Computed values

| formula | symmetry | system | method | remark | result | expt. |
|---|---|---|---|---|---|---|
| ordered Cd0.8Hg0.2Se | I-4m2 | ε_biax = +1% in the (100) plane | r²SCAN+rVV10 | - | calculated band gap 0.5 eV | - |
| 1T-HfS2 | - | - | PBE+D3(BJ) | without LO-TO splitting | highest zone-center phonon 333 cm-1 | highest zone-centre phonon 338 cm⁻¹ (Raman at room temperature) |
| TaRuCoAl | P4mm | - | PBEsol | - | elastic constant C13 150.6 GPa; elastic constant C33 392.6 GPa; elastic constant C44 88.72 GPa; Drude plasma energy (mean over directions) 3.703 eV; Drude plasma energy (in the basal plane) 4.316 eV; resistivity times mean free path, ρλ (mean over directions) 13.42 10⁻¹⁶ Ω m² | - |
| Al1 N1 P2 Sb2 | P3m1 | - | PBEsol | - | bulk modulus 62 GPa | - |
| Cu2 Ni1 Sn1 | Fm-3m | - | MS2 | - | volume 13 Å³/atom | volume 13.26 Å³/atom (diffraction) |
| VMoCo2Si2 | Pmn21 | -1.5% biaxial strain in the (001) plane | PET-MAD-S 1.6 (machine-learned potential) | - | energy relative to the unstrained cell 7.179 meV/atom; mean in-plane stress, positive in tension -6.482 GPa | - |
| SnSi2O6 | C2 | - | rev-vdW-DF2 | - | calculated band gap 3.5 eV | - |
| Hf1 S2 Se2 W1 | - | 2D form, in the unit cell of HfZrS2Se2 | PBE | - | mean distance to the nearest neighbour 2.544 Å; height between the outermost atoms 3.127 Å; mean distance from the W site to its 6 nearest neighbours 2.575 Å | - |
| ordered Cd0.5Zn0.5Te | P3m1 | ε_biax = +0.5% in the (0001) plane | PBE | - | electron effective mass 0.07 m_e | - |
| YRu2Si2 | I4/mmm | - | PBEsol | - | density 7.090 g/cm³; mean distance to the nearest neighbour 2.515 Å; lattice constant a 4.138 Å; lattice constant c 9.499 Å; mean distance from the Y site to its 18 nearest neighbours 3.203 Å | a = 4.158, c = 9.546 Å (ThCr2Si2-type body-centered tetragonal, quoted experimental structure) |
| Ge1 N4 Si2 | P2_1/m | ε_biax = -1.2% in the (001) plane | PBEsol | - | longest distance from Si to its first shell of neighbours 1.745 Å; strain normal to the (001) plane 0.930 % | - |
| low quartz (SiO2) | - | - | HSE06@PBE | - | calculated band gap 7.9 eV | band gap 9.0 eV (quartz, approximate) |